DFT results

Crystal & Space group & Case & observed & Theory & Remark & Result \\
\hline
orthorhombic Hg2ZnTe3 & Imm2 & -0.75% isotropic strain within the (010) plane & - & PET-OMAD-S+D3(BJ) (machine-learned potential) & - & wavenumber of the lowest-lying optical phonon at the Brillouin zone centre (negative if imaginary) 13.96 cm⁻¹ \\
Pt2Pd2GeSi & Cm & +2.4% uniaxial strain along [010] & - & r2SCAN+SOC & - & average DOS within approximately ±0.4 eV of the Fermi level 0.340 states/eV per atom \\
rhombohedral SnPbSe2 & R-3m & -3.6% isotropic strain within the (10-10) plane & - & GGA-PBEsol & - & volume per atom 26.3 Å³ per atom \\
B2 TiCu & - & - & TiCu (P4/mmm): volume 14.08 Å³/atom (diffraction) & GGA-PBE & - & volume per atom 14.7 Å³ per atom \\
orthorhombic WCo3 & Pmmm & spin polarisation off & - & GGA-PBEsol & - & average DOS within approximately ±0.4 eV of the Fermi level 1.426 states/eV per atom; ΔE vs. the FM-initialized calculation 34.33 meV per Co atom \\
AlBP2 & P3m1 & +2% biaxial strain in the (0001) plane & - & r²SCAN & - & unit-cell parameter a 3.578 Å; unit cell dimension c 17.84 Å; density ρ 2.512 g/cm^3; nearest-neighbor distance averaged over all atoms 2.113 Å; minimum distance from B to its nearest neighbors 1.984 Å; largest B–ligand distance in the first coordination shell 2.163 Å \\
trigonal TiSiC2 & P3m1 & +1% isotropic strain within the (0001) plane & - & GGA-PBEsol & - & volume per atom 11.7 Å³ per atom \\
orthorhombic TiNbCo2 & Pmm2 & - & - & GGA-PBE & - & formation energy per atom -0.23 eV atom⁻¹ \\
orthorhombic Sr3Ir2O7 & Ccce & under uniaxial strain of +2% in the [100] direction, other dimensions fixed & - & r²SCAN & doubtful & average DOS within approximately ±0.4 eV of the Fermi level 0.520 states/eV per atom; strain energy per atom 3.169 meV atom⁻¹ \\
tetragonal Ba3HfSn2O9 & P4/mmm & - & - & LAK & doubtful: it includes the strain energy of another functional's geometry & formation energy per atom -2.97 eV atom⁻¹ \\
La2ScAlO6 & R-3 & +0.8% biaxial strain in the (0001) plane & - & GGA-PBE & - & unit-cell parameter a 5.662 Å; unit cell dimension c 13.47 Å; density ρ 5.937 g/cm^3; nearest-neighbor distance averaged over all atoms 2.058 Å; minimum distance from O to its nearest neighbors 1.946 Å; largest O–ligand distance in the first coordination shell 2.102 Å \\
hexagonal VWS4 & P-6m2 & - & - & DFT-LDA & - & net magnetization 0.00 Bohr magnetons per atom \\
tetragonal GaAlSb2 & P-4m2 & - & - & PET-MAD-S 1.6 (machine-learned potential) & - & VRH shear modulus G 26.90 GPa; Hill Young's modulus E_H 68.43 GPa; C11 91.43 GPa; C12 20.31 GPa; C13 38.02 GPa; C33 73.98 GPa \\
monoclinic CoZn2Sb2O8 & C2/c & - & - & r²SCAN & - & net magnetization 0.23 Bohr magnetons per atom \\
cotunnite (PbCl2) & - & +1.5% isotropic strain within the (010) plane & unstrained PbCl2 (Pnma): volume 25.91 Å³/atom (diffraction) & r²SCAN & - & volume per atom 27.0 Å³ per atom \\
TiRu & R-3m & - & TiRu (Pm-3m): volume 14.42 Å³/atom (diffraction) & GGA-PBEsol & - & volume per atom 14.5 Å³ per atom \\
WCS & C2/m & - & - & DFT-LDA & - & average DOS within approximately ±0.2 eV of the Fermi level 0.418 states/eV per atom \\
monoclinic IrNi3Si4 & Pm & +1% isotropic strain within the (100) plane & - & GGA-PBE & - & unit-cell parameter a 5.209 Å; lattice parameter b 3.394 Å; unit cell dimension c 5.891 Å; density ρ 7.663 g/cm^3; nearest-neighbor distance averaged over all atoms 2.330 Å; minimum distance from Ir to its nearest neighbors 2.368 Å \\
monoclinic La4CuAlO8 & C2/m & +1.2% isotropic strain within the (010) plane & - & PBE+U & - & computed E_g (direct) 1.171 eV \\
BiSbS3 & - & sheet & - & GGA-PBE & doubtful & electron affinity χ 5.34 eV \\
theta-Al2O3 & C2/m & +2% biaxial strain in the (001) plane & - & PET-OMAD-S+D3(BJ) (machine-learned potential) & - & strain energy per atom 8.606 meV atom⁻¹; mean in-plane normal stress in the tension-positive convention 7.325 GPa \\
ScInGaAlS6 & R3 & -0.5% biaxial strain in the (11-20) plane & - & PET-OMAD-S+D3(BJ) (machine-learned potential) & - & strain energy per atom 0.444 meV atom⁻¹; mean in-plane normal stress in the tension-positive convention -0.741 GPa \\
tetragonal Ba2TiSnO6 & P4mm & -0.5% isotropic strain within the (001) plane & - & rigid-ion Morse (force field) & doubtful & strain energy per atom 0.559 meV atom⁻¹; mean in-plane normal stress in the tension-positive convention -1.348 GPa \\
tetragonal KCoO2 & I-4 & - & - & GGA-PBE & - & highest spin magnetic moment among all atomic sites 2.172 μ_B \\
trigonal CoMg2 & P-3m1 & - & - & PET-OMat-S (machine-learned potential) & without LO-TO splitting & maximum zone-center phonon frequency (no LO-TO splitting) 260 cm⁻¹ \\
trigonal In2AlP3 & P3m1 & - & - & r²SCAN & - & VRH shear modulus G 39.16 GPa; Hill Young's modulus E_H 99.89 GPa; C11 133.9 GPa; C12 48.28 GPa; C13 39.35 GPa \\
VS2 & - & sheet, biaxial in-plane strain ε = +3% & - & HSE & - & electron affinity χ 6.34 eV \\
rhombohedral Zn4S2SeTe & R3m & - & - & GGA-PBEsol & - & computed E_g (direct) 0.312 eV \\
trigonal TiW3Al2C2 & P3m1 & - & - & r2SCAN+rVV10 & - & average DOS within approximately ±0.4 eV of the Fermi level 0.425 states/eV per atom \\
monoclinic Pt2GeSi & P2_1/m & +1% isotropic strain within the (001) plane & - & GGA-PBE & - & average DOS within approximately ±0.2 eV of the Fermi level 0.249 states/eV per atom \\
ZrNbCN & P4mm & +1.5% uniaxial strain along [001] & - & MACE-MPA-0 (machine-learned potential) & - & strain energy per atom 3.363 meV atom⁻¹; uniaxial stress σ (positive in tension) 5.724 GPa \\
orthorhombic tridymite (SiO2) & C222_1 & under uniaxial strain of -4.5% in the [010] direction, other dimensions fixed & SiO2 (amorphous): electron mass 0.5 m_e (film, tunnelling effective mass, thermally grown thin oxide, Fowler-Nordheim tunnelling) & GGA-PBE & - & effective mass of electrons 0.55 m0 \\